Within r²SCAN+rVV10 shifted to the HSE06 gap, Rb<sub>6</sub>HCl<sub>2</sub>F<sub>3</sub> [C2/m, no. 12] is found to have a refractive index along the b axis at 589 nm of 1.54, a refractive index at 589 nm in a direction 49° from the a axis of 1.54 and a 589 nm refractive index for polarization 35° off the c-axis of 1.55. RaLa<sub>2</sub>PtO<sub>5</sub> [P4/mbm, no. 127] was studied in r²SCAN shifted to the HSE06 gap, where its n(E ⊥ c) at 589 nm equals 2.28 and its c-axis refractive index at 589 nm equals 2.32. BiInO<sub>3</sub> (bismuth indate) [R-3, no. 148] was studied in r²SCAN shifted to the HSE06 gap, where its n(E ⊥ c) at 589 nm equals 2.43 and its c-axis refractive index at 589 nm equals 2.41. Within r²SCAN+U shifted to the HSE06 gap, NaFeZr<sub>2</sub>F<sub>11</sub> [C2/m, no. 12] is found to have a c-axis refractive index at 589 nm of 1.49, a refractive index along the b axis at 589 nm of 1.52 and a refractive index n at 589 nm for polarisation normal to (100) of 1.52. LaNb<sub>7</sub>O<sub>12</sub> [P2<sub>1</sub>/c, no. 14] was studied in r²SCAN shifted to the HSE06 gap, where its refractive index along the b axis at 589 nm equals 3.30, its 589 nm refractive index for polarization 24° off the c-axis equals 3.43 and its refractive index at 589 nm in a direction 38° from the a axis equals 3.77. C<sub>12</sub>H<sub>8</sub>Br<sub>2</sub>MnN<sub>4</sub> [Pnnm, no. 58] was studied in r²SCAN+rVV10 shifted to the HSE06 gap, where its refractive index along the a axis at 589 nm equals 1.91, its refractive index along the b axis at 589 nm equals 1.95 and its c-axis refractive index at 589 nm equals 1.59. Within r²SCAN+rVV10 shifted to the HSE06 gap, Pb2IBrF2 [P4mm] is found to have a n(E ⊥ c) at 589 nm of 2.47 and a c-axis refractive index at 589 nm of 2.24. Ba<sub>3</sub>Dy<sub>2</sub>O<sub>5</sub>Cl<sub>2</sub> [I4/mmm, no. 139] was studied in r²SCAN shifted to the HSE06 gap, where its n(E ⊥ c) at 589 nm equals 1.90 and its c-axis refractive index at 589 nm equals 1.91. Within r²SCAN+rVV10 shifted to the HSE06 gap, Ba<sub>4</sub>N<sub>2</sub>HI [R-3m, no. 166] is found to have a n(E ⊥ c) at 589 nm of 2.61 and a c-axis refractive index at 589 nm of 2.66. Within r²SCAN+U shifted to the HSE06 gap, BaTm2CoO5 [Pnma] is found to have a refractive index along the a axis at 589 nm of 2.07, a refractive index along the b axis at 589 nm of 2.03 and a c-axis refractive index at 589 nm of 2.05. Within r²SCAN shifted to the HSE06 gap, Cs3AmF8 [I4/mmm] is found to have a n(E ⊥ c) at 589 nm of 1.64 and a c-axis refractive index at 589 nm of 1.66. ErScO2Se [P21/m] was studied in r²SCAN shifted to the HSE06 gap, where its refractive index at 589 nm nearly normal to the bc plane equals 2.31, its refractive index along the b axis at 589 nm equals 2.35 and its 589 nm refractive index for polarization 3° off the c-axis equals 2.49. NaPb<sub>2</sub>LaBr<sub>8</sub> [P2/m, no. 10] was studied in r²SCAN shifted to the HSE06 gap+SOC, where its 589 nm refractive index for polarization 38° off the c-axis equals 2.11, its refractive index at 589 nm in a direction 38° from the a axis equals 2.14 and its refractive index along the b axis at 589 nm equals 2.15. In experiments on GeO2 (P3221), the refractive index is 1.695 (single crystal, at 589 nm, in the basal plane, polarizing microscope). Within r²SCAN shifted to the HSE06 gap, GeO2 [C2/c] is found to have a refractive index at 589 nm in a direction 56° from the a axis of 1.51, a 589 nm refractive index for polarization 34° off the c-axis of 1.52 and a refractive index along the b axis at 589 nm of 1.53. Rb<sub>3</sub>Tl<sub>2</sub>AgCl<sub>6</sub> [C2/m, no. 12] was studied in r²SCAN+rVV10 shifted to the HSE06 gap, where its refractive index at 589 nm nearly normal to the ab plane equals 1.81, its refractive index at 589 nm in a direction 3° from the a axis equals 1.84 and its refractive index along the b axis at 589 nm equals 1.84. Within r²SCAN+rVV10 shifted to the HSE06 gap, IrI2Br [C2/m, No. 12] is found to have a 589 nm refractive index for polarization 36° off the c-axis of 2.58, a refractive index along the b axis at 589 nm of 2.85 and a refractive index at 589 nm in a direction 18° from the a axis of 2.97. CsBaPO<sub>4</sub> [P2<sub>1</sub>/m, no. 11] was studied in r²SCAN shifted to the HSE06 gap, where its refractive index along the b axis at 589 nm equals 1.62, its 589 nm refractive index for polarization 32° off the c-axis equals 1.63 and its refractive index at 589 nm in a direction 19° from the a axis equals 1.64. NbVO<sub>4</sub> [I4<sub>1</sub>md, no. 109] was studied in r²SCAN+U shifted to the HSE06 gap, where its n(E ⊥ c) at 589 nm equals 2.63 and its c-axis refractive index at 589 nm equals 2.56. ZrSn<sub>2</sub>Br<sub>8</sub> [C2/m, no. 12] was studied in r²SCAN+rVV10 shifted to the HSE06 gap, where its refractive index along the b axis at 589 nm equals 2.30, its 589 nm refractive index for polarization 26° off the c-axis equals 2.43 and its refractive index at 589 nm in a direction 45° from the a axis equals 2.58. Within r²SCAN+rVV10 shifted to the HSE06 gap, RaAcAgS3 [C2/m, No. 12] is found to have a refractive index at 589 nm nearly normal to the bc plane of 2.44, a 589 nm refractive index for polarization 4° off the c-axis of 2.51 and a refractive index along the b axis at 589 nm of 2.54. Within r²SCAN shifted to the HSE06 gap, SrZnCr<sub>2</sub>O<sub>8</sub> [R-3, no. 148] is found to have a n(E ⊥ c) at 589 nm of 2.28 and a c-axis refractive index at 589 nm of 2.22. Within r²SCAN+rVV10 shifted to the HSE06 gap, C2H5N9O [P21/c] is found to have a 589 nm refractive index for polarization 21° off the c-axis of 1.45, a refractive index at 589 nm in a direction 21° from the a axis of 1.88 and a refractive index along the b axis at 589 nm of 1.88. Within r²SCAN+rVV10 shifted to the HSE06 gap, C14H22N2NiO4S4 [P-1] is found to have a 589 nm refractive index for polarization 22° off the c-axis of 1.64, a refractive index at 589 nm in a direction 44° from the a axis of 1.82 and a 589 nm refractive index along an indicatrix axis inclined at 28° to b of 2.32. Within r²SCAN shifted to the HSE06 gap, Cu<sub>2</sub>GaAlS<sub>4</sub> [I-42m, no. 121] is found to have a n(E ⊥ c) at 589 nm of 2.61 and a c-axis refractive index at 589 nm of 2.68.